Computed values

## ZrTaGe₂ [Pmm2], at 2.5 GPa
DFT (LDA) results
average volume per atom: 17.0 Å^3/atom

## VHfTaC3 [P-3m1], -0.8% uniaxial strain along [0001]
DFT (PBE) results
DOS within ~0.4 eV of E_F: 0.338 states/eV per atom
E_strained − E_unstrained: 1.033 meV/atom
tension-positive uniaxial stress: -3.553 GPa

## KTiOSe [Pmm2]
DFT (PBE) results
net magnetization: 0.25 μB per atom

## BiSbS₃ [R3m]
r2SCAN0 results
calculated lowest direct bandgap: 1.544 eV

## Sn₂Si₃CGe₄ [R3m], at 6 GPa
DFT (PBEsol) results
dilatation ΔV/V: -6.944 %

## KLaSn2O6 [P4/mmm], at 5 GPa
DFT (PBE) results
average volume per atom: 13.4 Å^3/atom

## Ag₂Ga₃ [P3̄m1]
MACE-MPA-0 (machine-learned potential) results
c44: 4.14 GPa
ν_H: 0.459
longitudinal sound velocity v_l (polycrystalline): 2.999 km/s
speed of sound (shear waves, polycrystal): 0.827 km/s
θ_D from elastic constants: 104.1 K

## In₄BAsSb₄ [R3̄m]
DFT (PBEsol) results
calculated band gap: 0.00 eV

## HfS₂ (hafnium disulfide), two-dimensional (2D) nanosheet
DFT (LDA) results
calculated lowest direct bandgap: 1.872 eV

## dwornikite (H₂NiSO₅), -1% uniaxial strain along [001]
DFT (PBE) results
distance from sulfur to the furthest atom in its first coordination sphere: 1.507 Å
⟨ε_⊥⟩: 0.273 %

## SnGe₃C₄ [R3̄m]
PW91 results
remark: doubtful: it includes the strain energy of another functional's geometry
E_form: 0.68 eV/atom

## Na₂CO₃ (sodium carbonate) [C2/m], +1.5% biaxial strain in the (001) plane
DFT (r2SCAN) results
a-axis length: 8.944 Å
cell parameter along the b axis: 5.355 Å
length of lattice vector c: 5.876 Å
ρ: 2.569 g cm⁻³
mean distance to the closest neighbouring atom: 1.665 Å
minimum first-shell distance around O: 1.288 Å
experiment: Na2CO3 (C2/m): a = 8.905, b = 5.237, c = 6.045 Å (on the paper's own axes); unstrained Na2CO3 (C2/m): density 2.533 g/cm³